{"formula": "Ag₂SrSnCl₆", "sg": "R3", "xc": "r2SCAN meta-GGA", "average electronic part of the relative permittivity": 3.596, "static refractive index n(0) averaged over directions": 1.896, "optical birefringence (extraordinary minus ordinary)": -0.040}
{"formula": "La₂AgIn₃", "sg": "P3m1", "case": "at a pressure of 6 GPa", "xc": "MS1", "calculated bandgap [eV]": 0.00}
{"formula": "MgAs₂", "sg": "P2₁/m", "xc": "DFT (PBEsol)", "calculated bandgap [eV]": 0.00}
{"formula": "MgLaGe₂", "sg": "P4/mmm", "case": "lattice fixed to that of MgLaSn₂", "xc": "optB88-vdW", "remark": "without LO-TO splitting", "highest-frequency Γ mode without LO–TO splitting [cm⁻¹]": 171}
{"formula": "ZrPtCoAl", "sg": "F-43m", "xc": "vdW-DF2", "remark": "not the ground state", "lowest zone-center optical phonon frequency (negative if imaginary) [cm⁻¹]": 119.7}
{"formula": "chalcostibite CuSbS₂", "case": "uniaxial strain ε = -1.6% along [010]", "xc": "r2SCAN meta-GGA", "volume [A^3/atom]": 20.9, "lab value": "unstrained CuSbS2 (Pnma): volume 20.70 Å³/atom (diffraction)"}
{"formula": "MoPtNi₂", "sg": "I4/mmm", "xc": "r2SCAN meta-GGA", "ρ [g/cm^3]": 13.18, "average nearest-neighbor distance [Å]": 2.622, "lattice constant a [Å]": 3.743, "lattice parameter c [Å]": 7.346, "min. NN distance for Pt [Å]": 2.622}
{"formula": "RhAuCuZn", "sg": "Pmmm", "xc": "r2SCAN meta-GGA", "DOS within ~0.2 eV of EF [states/eV per atom]": 0.537, "mean Fermi velocity ⟨vF⟩ [10⁵ m/s]": 4.260, "free-carrier plasma energy averaged over all directions [eV]": 5.275, "ρ × λ (directional average) [10⁻¹⁶ Ω m²]": 10.48}